Calculated properties

## zinc-blende GaP, on the r2SCAN structure
G0W0@HSE06 results
calculated minimum direct band gap: 3.06 eV
measured: smallest direct gap = 2.8 eV

## TiCu2Rb2S4 in P42/mcm, on the r2SCAN structure
HSE06 hybrid DFT results
calculated minimum direct band gap: 3.00 eV

## rhombohedral perovskite CsGeI3, on the r2SCAN+rVV10 structure
QSGW results
calculated minimum direct band gap: 1.71 eV
measured: band gap = 1.6 eV

## cubic SnBaO3
r2SCAN meta-GGA results
calculated minimum direct band gap: 2.00 eV
measured: smallest direct gap = 3.1 eV (cubic perovskite, single crystal, optical transmission)

## delta-Y2S3
PBE0 results
calculated minimum direct band gap: 3.08 eV
measured: band gap = 2.58 eV (monoclinic)

## cubic SnCsCl3 in Pm-3m
r2SCAN0 results
calculated minimum direct band gap: 1.94 eV
measured: optical gap = 2.83 eV (at room temperature, by diffuse reflectance, on a powder)

## tetragonal zircon VBiO4
PBE0 results
calculated minimum direct band gap: 4.58 eV

## antifluorite Be2C
AM05 results
calculated minimum direct band gap: 4.08 eV